Calculated properties

Task: estimate the r2SCAN+rVV10 result for BaO (baria) in P6_3mc, #186.
Answer: theoretical E_gap 2.6 eV
In experiments on BaO (NaCl structure, Fm-3m), the band gap is 3.98 eV (2 K, direct, at X).

Task: estimate the HSE06 result for Mg7S2Se2Te3 in R3m, #160 (-0.75% biaxial strain in the (11-20) plane).
Answer: theoretical E_gap 2.3 eV

Q: What does HSE06 give for Mg4WTe3O16 in C2, #5?
A: The theoretical E_gap is 4.3 eV.

Task: estimate the LDA (VWN) result for BaCaBi in P4/nmm, #129 (on the lattice of BaCaSb).
Answer: theoretical E_gap 0.0 eV

Q: What does HSE06 give for Na2MnSiSe4 in P-4, #81?
A: The theoretical E_gap is 2.9 eV.

Task: estimate the LDA result for FeMg2Al3Ga3 in P-62m.
Answer: theoretical E_gap 0.0 eV

Q: What does HSE06 give for GaBN2 in P-4m2, #115 (+1% uniaxial strain along [110])?
A: The theoretical E_gap is 4.4 eV.

Q: What does PBEsol+D3(BJ) give for Li7Ag2 in P-31m?
A: The theoretical E_gap is 0.0 eV.

Q: What does HSE06 give for ordered Mg0.25Cd0.25Hg0.5Se in P3m1, #156?
A: The theoretical E_gap is 0.6 eV.

Task: estimate the GW (G0W0 from HSE06) result for Nb2GeO6 in C2/c, #15.
Answer: theoretical E_gap 3.5 eV

Task: estimate the HSE06 result for Ge3Si7 in Cm.
Answer: theoretical E_gap 1.1 eV
In the lab, Si0.7Ge0.3 (alloy, amorphous) shows an optical gap of 1.5 eV (film, hydrogenated (a-SiGe:H), Tauc plot).

Task: estimate the HSEsol result for Pd8In2SnPbSb4 in Cmmm, #65.
Answer: theoretical E_gap 0.0 eV

Q: What does HSE06 give for TaMnCoAl in F-43m (+2.4% biaxial strain in the (110) plane, other dimensions held)?
A: The theoretical E_gap is 1.3 eV.

Q: What does optB88-vdW give for TiWAlC in P-3m1 (on the lattice of TiCrAlC)?
A: The theoretical E_gap is 0.0 eV.

Q: What does r2SCAN give for Fe2GaC in P-6m2, #187 (-3% biaxial strain in the (10-10) plane, other dimensions held)?
A: The theoretical E_gap is 0.0 eV.

Task: estimate the vdW-DF-cx result for ZrRu2Si3 in I4/mmm, #139.
Answer: theoretical E_gap 0.0 eV

Q: What does PBEsol give for Ti4Ru in R-3m, #166?
A: The theoretical E_gap is 0.0 eV.

Q: What does HSE06 give for orthorhombic copper cadmium germanium sulfide (-0.8% uniaxial strain along [001])?
A: The theoretical E_gap is 1.8 eV.
As measured, unstrained Cu2CdGeS4 (orthorhombic wurtzite-like, Pmn21) has a band gap of 2.05 eV (quoted from earlier experiment).

Task: estimate the HSE06@PBE result for orthorhombic caesium lead bromide (-1.5% biaxial strain in the (010) plane).
Answer: theoretical E_gap 3.6 eV

Q: What does HSE06 give for Li2GeBr4 in I4/mmm, #139?
A: The theoretical E_gap is 1.8 eV.

Q: What does r2SCAN+D3(BJ)-ATM+SOC give for Al2W5 in R-3m?
A: The theoretical E_gap is 0.0 eV.

Task: estimate the DD-RSH-CAM result for C4H20B4Cl2N2O6 in P-1, #2 (+0.8% uniaxial strain along [010]).
Answer: theoretical E_gap 8.3 eV

Q: What does mTASK give for Sc8Ge4O in R-3m, #166 (at 5 GPa)?
A: The theoretical E_gap is 0.0 eV.

Q: What does HSE06 give for BiAs3Se6 in P2_1/m, #11 (+1.5% biaxial strain in the (001) plane, other dimensions held)?
A: The theoretical E_gap is 0.9 eV.

Task: estimate the DD-PBE0 result for NaAlSe2 in I-42d, #122 (+1.6% uniaxial strain along [110], other dimensions held).
Answer: theoretical E_gap 4.2 eV

Task: estimate the GW (G0W0 from r2SCAN) result for AlSiO3 in P-31m, #162 (+1.5% biaxial strain in the (0001) plane).
Answer: theoretical E_gap 8.0 eV

Task: estimate the LDA result for TaAg2Al2Ge in I4/mmm, #139 (on the lattice of TaNi2Al2Ge).
Answer: theoretical E_gap 0.0 eV

Q: What does HSE06 give for Ba2TiSnO6 in Fm-3m, #225?
A: The theoretical E_gap is 4.6 eV.

Task: estimate the HSE06 result for Ag2TiSe3 in Cmc2_1, #36.
Answer: theoretical E_gap 0.9 eV

Q: What does DD-RSH-CAM give for Ag2MgSiO4 in I-4 (at 6 GPa)?
A: The theoretical E_gap is 3.8 eV.

Task: estimate the LDA result for Mg2Ga in P-62c, #190 (at 8 GPa).
Answer: theoretical E_gap 0.0 eV

Q: What does HSE03 give for Al3Se2 in R-3m, #166?
A: The theoretical E_gap is 0.0 eV.